Computed values

With r2SCANh, we obtain for B2BaIrOs [I-4m2] an atomic volume of 18.1 Å³ per atom. With DFT-r2SCAN, we obtain for Ga3GeMn4 [I4/mmm] an atomic volume of 14.2 Å³ per atom. Calculations on AsGaSeSi [P-3m1] with vdW-DF3-opt2 yield an atomic volume of 23.8 Å³ per atom. With DFT-r2SCAN, we obtain for ReTcO6 [P4/mmm] an atomic volume of 13.1 Å³ per atom. With r2SCAN+rVV10, we obtain for HfS3Sn [Pnma] an atomic volume of 23.7 Å³ per atom. When it is measured, the volume is 23.42 Å³/atom (diffraction). With r2SCAN+rVV10, we obtain for OSeTh [P4/nmm] an atomic volume of 19.0 Å³ per atom. Experiment gives it a volume of 19.10 Å³/atom (diffraction). Calculations on O6Pt2Ti [P42/mnm] with r2SCAN+U yield an atomic volume of 10.8 Å³ per atom. With DFT-r2SCAN, we obtain for Al2O5Sn [Pbam] an atomic volume of 12.3 Å³ per atom. Calculations on Ta2Zn3Al14Ge [R-3m] with DFT-r2SCAN yield an atomic volume of 15.9 Å³ per atom. Calculations on MnReV2 [Fm-3m] with DFT-r2SCAN yield an atomic volume of 13.5 Å³ per atom. With DFT-r2SCAN, we obtain for Al3W5 [P4/mmm] an atomic volume of 15.4 Å³ per atom. Calculations on GaAlN2 [P3m1] with DFT-r2SCAN yield an atomic volume of 10.9 Å³ per atom.